First-principles data

Task: estimate the HSE06 hybrid DFT result for CuGaTe2 (Pna21, orthorhombic).
Answer: calculated min. direct gap 1.46 eV
In the lab, CuGaTe2 (chalcopyrite, I-42d) shows a band gap of 1.24 eV.

Q: What does HSE06 hybrid DFT give for theta-Al2O3?
A: The calculated min. direct gap is 6.91 eV, the density ρ is 3.62 g cm⁻³ and the energy above the convex hull of competing phases is 20 meV atom⁻¹.
Measurements on it find a density of 3.56 g/cm³ (θ, monoclinic). Measurements on Al2O3 (R-3c) find a band gap of 8.8 eV.

Q: What does r2SCAN+rVV10 give for NaCaSb (F-43m, cubic)?
A: The calculated min. direct gap is 2.20 eV.

Task: estimate the HSE06 hybrid DFT result for AcCuSnSe3 (Cmcm, orthorhombic).
Answer: calculated min. direct gap 1.57 eV

Task: estimate the HSE06 hybrid DFT result for SnGe2O6 (P-31m, trigonal).
Answer: calculated min. direct gap 3.57 eV, density ρ 6.60 g cm⁻³ and energy above the convex hull of competing phases 22 meV atom⁻¹

Task: estimate the HSE06 hybrid DFT result for RbNaSiO3 (P21, monoclinic).
Answer: calculated min. direct gap 5.81 eV

Q: What does HSE06 hybrid DFT give for Tl2GeF6 (P-3m1, trigonal)?
A: The calculated min. direct gap is 6.28 eV, the density ρ is 6.41 g cm⁻³ and the energy above the convex hull of competing phases is 5 meV atom⁻¹.

Task: estimate the HSE06 hybrid DFT result for RbLiGe2I6 (R3).
Answer: calculated min. direct gap 2.76 eV and calculated band gap with SOC 2.64 eV

Task: estimate the HSE06 hybrid DFT result for KGe3TaO9 (P-6c2, hexagonal).
Answer: calculated min. direct gap 5.75 eV

Q: What does HSE06 hybrid DFT give for scheelite-type CaWO4?
A: The calculated min. direct gap is 5.83 eV, the density ρ is 6.05 g cm⁻³ and the energy above the convex hull of competing phases is -115 meV atom⁻¹.
Measurements on it find a density of 6.1 g/cm³ (scheelite, single crystal).

Task: estimate the r2SCAN+U+rVV10 result for BaNiO2 (Cmcm, orthorhombic).
Answer: calculated min. direct gap 1.64 eV

Q: What does r2SCAN+rVV10 give for CaTe3 (P-3m1, trigonal)?
A: The calculated min. direct gap is 0.19 eV.

Task: estimate the HSE06 hybrid DFT result for NdCuOTe (P4/nmm, tetragonal) (remark: 4f levels left out).
Answer: calculated min. direct gap 2.61 eV

Q: What does HSE06 hybrid DFT give for CuSe2Br (P21/c)?
A: The calculated min. direct gap is 1.68 eV.

Task: estimate the HSE06 hybrid DFT result for Cs2Zr3O7 (P-421m, tetragonal).
Answer: calculated min. direct gap 5.31 eV

Task: estimate the r2SCAN+D4 result for LiYP2S6 (P-31c, trigonal).
Answer: calculated min. direct gap 2.72 eV

Q: What does HSE06 hybrid DFT give for Ba2Sn(BO3)2 (C2/m, monoclinic)?
A: The calculated min. direct gap is 3.37 eV.

Q: What does HSE06 hybrid DFT give for Sr2SnSe3 (Pnma)?
A: The calculated min. direct gap is 0.98 eV and the calculated band gap with SOC is 0.94 eV.

Q: What does HSE06 hybrid DFT give for Sr3YSbTe3 (P4/mmm, tetragonal)?
A: The calculated min. direct gap is 0.71 eV.

Q: What does HSE06 hybrid DFT give for RbVCl3F3 (R3m, rhombohedral)?
A: The calculated min. direct gap is 2.49 eV.

Q: What does HSE06 hybrid DFT give for Cs2SiH2Cl4 (I4/mmm, tetragonal)?
A: The calculated min. direct gap is 5.68 eV.

Q: What does r2SCAN+rVV10 give for KNaSiF6 (P312, trigonal)?
A: The calculated min. direct gap is 7.93 eV.

Q: What does HSE06 hybrid DFT give for NaSn2F5 (Ccce)?
A: The calculated min. direct gap is 4.54 eV.

Task: estimate the HSE06 hybrid DFT result for KSnCl3 (Pnma).
Answer: calculated min. direct gap 4.11 eV